BiS4Tl2Y in No. 2 | PET-OMAD-S (machine-learned potential) | speed of sound (shear waves, polycrystal): 1.621 km s⁻¹ | Debye temperature from elastic constants: 185.7 K
Au2I4KTl in No. 23 | HSE06 | unit cell dimension a: 8.557 angstrom | cell length b: 8.637 angstrom | unit cell dimension c: 9.057 angstrom | ρ_calc: 5.682 g cm⁻³ | mean nearest-neighbor separation: 2.828 angstrom | shortest bond length from Tl to its first coordination sphere: 3.555 angstrom
As4Ca3Sb2Sr3 in No. 189 | HSE06 | theoretical VBM–CBM gap: 0.37 eV
C14H24Si2 in No. 12 | HSE06+BSE | lowest direct exciton binding energy: 2.516 eV | BSE refractive index at 589 nm: 1.745
Cu2Se4Tl2Zr in No. 12 | SevenNet-0 (machine-learned potential) (remark: without LO-TO splitting) | highest optical phonon frequency at Γ: 169 cm-1
PtScTi in No. 189 | WC (remark: doubtful: it includes the strain energy of another functional's geometry) | E_form: -0.86 eV atom⁻¹
MgOPSm in No. 166 | r2SCAN | net magnetization: 1.25 μB/atom
C6H6O4 in No. 4, at 2 GPa | rVV10 | volume per atom: 8.3 Å^3/atom [experiment: C6H6O4 (P21) at ambient pressure: volume = 9.73 Å³/atom (173 K, diffraction)]
Kr in No. 194 | HSEsol | CBM effective mass: 0.53 m_e [experiment: Kr (solid, Fm-3m): electron mass = 0.5 m_e (from Wannier series of methyl iodide impurity, impurity absorption spectra)]
C6H2B2Cl2Te4 in P-1, at 2 GPa | r²SCAN+D3(BJ) (remark: doubtful) | hole conductivity effective mass (directional harmonic mean): 1.063 m_e
Ca2PbCl6 in P-31m | LDA | E_form: -2.16 eV atom⁻¹
NiMo5Ir2 in P-4m2 | PBEsol | volume per atom: 14.6 Å^3/atom
Pb6Se5 in No. 12 | MACE-MPA-0 (machine-learned potential) | E_form: -0.43 eV atom⁻¹
Zr2NbSi2 in P4/mbm | rev-vdW-DF2 | theoretical VBM–CBM gap: 0.00 eV
CuFe3Si4 in No. 146 | rMS-RPBEl (remark: doubtful: it includes the strain energy of another functional's geometry) | E_form: -0.31 eV atom⁻¹
Hg3MnSe4 in No. 215, no spin | r2SCAN | volume per atom: 27.6 Å^3/atom
CaF2 in No. 225, +3% biaxial strain in the (110) plane | SCAN+rVV10 | theoretical VBM–CBM gap: 7.64 eV [experiment: unstrained CaF2 (Fm-3m): band gap = 11.92 eV]
BaInVF6 in P3m1, spins up-up-down | r2SCAN | largest single-site spin moment (m_max): 1.523 Bohr magnetons | energy relative to the ferromagnetically initialized solution: 0.003 meV per V atom
Mn2Co21B6 in Fm-3m, +1.5% biaxial strain in the (001) plane | LDA | near-Fermi-level density of states (DOS, window half-width ≈ 0.4 eV): 1.337 states/eV per atom | spin polarization near the Fermi level: -11.29 % | largest single-site spin moment (m_max): 2.038 Bohr magnetons
CH7N7O4 in No. 7, -0.75% biaxial strain in the (001) plane | HSE06+D3 | volume per atom: 9.1 Å^3/atom [experiment: unstrained CH7N7O4 (Pc): volume = 9.59 Å³/atom (293 K, diffraction)]
AgCo2Mg6 in No. 164 | PBEsol | net magnetization: 0.09 μB/atom
C5H5BO4 in No. 14, -1.2% biaxial strain in the (001) plane | HSE06+D3(BJ) | theoretical lowest direct band-gap energy E_dir: 3.681 eV | hole conductivity effective mass (directional harmonic mean): 2.445 m_e
Cr4Mg in No. 87 | LDA | near-Fermi-level density of states (DOS, window half-width ≈ 0.2 eV): 0.876 states/eV per atom
CuGaS6Ti2 in No. 146 | MACE-MPA-0 (machine-learned potential) | min. optical phonon freq. at Γ (imag. as negative): 47.63 cm-1